{"compound": "Ag7In", "space_group": "Fm-3m", "method": "N12-SX", "remark": "doubtful: the k-mesh, or the interpolation on it, may be too coarse", "DOS within ~0.2 eV of EF [states/eV per atom]": 0.136}
{"compound": "Mn2FeNi6", "space_group": "C2/m", "method": "SevenNet-0 (machine-learned potential)", "volume [Å³ per atom]": 11.3}
{"compound": "MnNi6Sn", "space_group": "P4/mmm, No. 123", "method": "SevenNet-l3i5 (machine-learned potential)", "volume [Å³ per atom]": 12.0}
{"compound": "Ti2WCr2Mo", "space_group": "C2/m, No. 12", "method": "MACE-MPA-0 (machine-learned potential)", "remark": "without LO-TO splitting", "highest-frequency Γ mode without LO–TO splitting [1/cm]": 266}
{"compound": "K3TaSeTe3", "space_group": "Cm, No. 8", "system": "ordered Cm structure with 50% unlike-atom pairs", "method": "HSE", "total-energy difference E − E(ordered R3m) [meV per atom]": -0.232}
{"compound": "Pb2SnZr3O9", "space_group": "P4/mmm, No. 123", "method": "r2SCAN+rVV10", "remark": "doubtful: it includes the strain energy of another functional's geometry", "enthalpy of formation [eV atom⁻¹]": -2.70}
{"compound": "Hg3SeTe2", "space_group": "Cc, No. 9", "method": "GGA-PBEsol", "volume [Å³ per atom]": 32.6}
{"compound": "YbAg2P2", "space_group": "P-3m1, No. 164", "method": "MACE-MPA-0 (machine-learned potential)", "elastic stiffness constant C44 [GPa]": 26.52, "νH": 0.330, "longitudinal sound speed in the polycrystalline material [km/s]": 3.776, "transverse sound velocity vt of the polycrystalline aggregate [km/s]": 1.901, "Debye temperature (elastic) [K]": 233.2}
{"compound": "Rb2MgF2I2", "space_group": "I4/mmm, No. 139", "method": "r²SCAN", "enthalpy of formation [eV atom⁻¹]": -2.40}
{"compound": "Ga2SiGeO6", "space_group": "P31m, No. 157", "system": "at 3 gigapascals", "method": "HSE", "calculated smallest valence-to-conduction band gap at the same k-point [eV]": 4.943, "hole effective mass (harmonic mean over directions) [m₀]": 0.934}
{"compound": "Ga2Al2NP3", "space_group": "P3m1, No. 156", "method": "HSE12s", "calculated smallest valence-to-conduction band gap at the same k-point [eV]": 0.910}
{"compound": "Ti2CoPtSi2", "space_group": "R3m", "method": "r²SCAN", "DOS within ~0.2 eV of EF [states/eV per atom]": 0.567, "polycrystalline shear modulus in the Voigt-Reuss-Hill approximation [GPa]": 36.31, "Young's modulus E in the Hill approximation [GPa]": 101.3, "elastic stiffness constant C11 [GPa]": 233.4, "elastic stiffness constant C12 [GPa]": 131.7, "elastic stiffness constant C13 [GPa]": 122.6}
{"compound": "Ni8Al", "space_group": "I4/mmm, No. 139", "method": "PET-OMat-S (machine-learned potential)", "polycrystalline shear modulus in the Voigt-Reuss-Hill approximation [GPa]": 86.96, "Young's modulus E in the Hill approximation [GPa]": 227.3, "elastic stiffness constant C11 [GPa]": 341.9, "elastic stiffness constant C12 [GPa]": 84.84, "elastic stiffness constant C13 [GPa]": 162.4, "elastic stiffness constant C33 [GPa]": 263.7}
{"compound": "In5Ga3N4As4", "space_group": "R3m, No. 160", "method": "DFT-LDA", "DOS within ~0.4 eV of EF [states/eV per atom]": 0.100}
{"compound": "Ru3AlCo3", "space_group": "R3m, No. 160", "system": "[0001] axis strained uniaxially by -3.6%", "method": "SevenNet-0 (machine-learned potential)", "remark": "not the ground state", "strain-induced change in total energy [meV per atom]": 11.71, "uniaxial stress (tension positive) [GPa]": -7.724}
{"compound": "La3Cu2Sn4", "space_group": "C2/m, No. 12", "system": "biaxially strained by +1% in the (100) plane", "method": "HSE", "volume [Å³ per atom]": 26.9}
{"compound": "Hf2VS6", "space_group": "R-3, No. 148", "method": "HSE06+D3(BJ)", "net magnetic moment μ [μB per atom]": 0.11}
{"compound": "C15 NbCo2", "space_group": "Fd-3m, No. 227", "method": "r²SCAN", "volumetric mass density [g/cm3]": 9.434, "nearest-neighbor distance averaged over all atoms [angstrom]": 2.494, "lattice parameter a [angstrom]": 6.670, "Nb-site bond length averaged over the 16 nearest neighbours [angstrom]": 2.796, "experiment": "a = 6.75 Å (MgCu2 type (C15))"}
{"compound": "C2H8N2", "space_group": "P21/c, No. 14", "method": "r2SCAN+D3(BJ)", "volume [Å³ per atom]": 6.8, "experiment": "volume 6.74 Å³/atom (296 K, diffraction)"}
{"compound": "BaSrAu3", "space_group": "Amm2, No. 38", "system": "at 6 gigapascals", "method": "PBEsol+D3(BJ)", "DOS within ~0.2 eV of EF [states/eV per atom]": 0.443}
{"compound": "Mn2NiGe", "space_group": "P4/mmm", "method": "BEEF-vdW", "remark": "doubtful: it includes the strain energy of another functional's geometry", "enthalpy of formation [eV atom⁻¹]": -0.12}
{"compound": "Ba3SSe2", "space_group": "Immm, No. 71", "system": "+3% [001]/[100] shear strain", "method": "vdW-DF-C09", "hole effective mass (harmonic mean over directions) [m₀]": 0.478}
{"compound": "PdPt3In4", "space_group": "Im-3m", "system": "+1.5% uniaxial strain along [110], other dimensions held", "method": "BLYP", "DOS within ~0.2 eV of EF [states/eV per atom]": 0.377}
{"compound": "TiRhCoGe", "space_group": "R3m, No. 160", "system": "biaxially strained by +0.8% in the (0001) plane", "method": "GGA-PBEsol", "remark": "doubtful", "me* [m₀]": 3.80}